Simulation summary

- Li2TaSbO6 [R-3]: AM05 volume per atom 10.8 Å^3/atom
- ZnCdS2 [P-6m2]: rev-vdW-DF2 volume per atom 26.1 Å^3/atom
- Sr2InTaO6 [I4/m]: r2SCAN meta-GGA volume per atom 13.5 Å^3/atom; vs experiment: volume = 13.68 Å³/atom (diffraction)
- AlInP2 [P-4m2], +2% biaxial strain parallel to (001), zero out-of-plane strain: DFT (PBEsol) strain energy 9.332 meV/atom, average in-plane normal stress (+ tensile, − compressive) 3.153 GPa
- Fe4B3 [C2/c]: DFT (PBEsol) Fe-site bond length averaged over the 5 nearest neighbours 2.109 angstrom
- Zn2SeTe [P2]: r²SCAN+rVV10 theoretical minimum direct band gap 1.037 eV; vs experiment: ZnSe0.5Te0.5 (alloy, F-43m): band gap = 2.3 eV
- CdK4P2 [R-3m], +3% uniaxial strain parallel to [0001]: DFT-LDA volume per atom 33.8 Å^3/atom
- hcp Ni, +0.8% uniaxial strain parallel to [1-100]: DFT (PBEsol) DOS within ~0.2 eV of EF 2.017 states/eV per atom, spin polarization P close to the Fermi level -83.32 %, maximum site-projected spin moment 0.644 μ_B, strain energy 0.589 meV/atom, σ (uniaxial, tension positive) 2.193 GPa; vs experiment: unstrained Ni (fcc, Fm-3m): ordered moment = 0.6 μB (for Ni, 0 K, neutron diffraction)
- TaHfCo4Si4 [Cmmm]: PET-OMat-S (machine-learned potential) (remark: without LO-TO splitting) highest optical phonon frequency at Γ 522 cm-1
- rhombohedral perovskite TiHgO3 [R-3c]: DFT (PBE) directionally averaged hole effective mass (harmonic mean) 3.744 mₑ
- MoW3S8 [P-6m2], -1.5% (0001) biaxial strain: vdW-DF-cx strain energy 7.625 meV/atom, average in-plane normal stress (+ tensile, − compressive) -4.729 GPa
- zuktamrurite (FeP2): DFT (PBEsol) volume per atom 12.4 Å^3/atom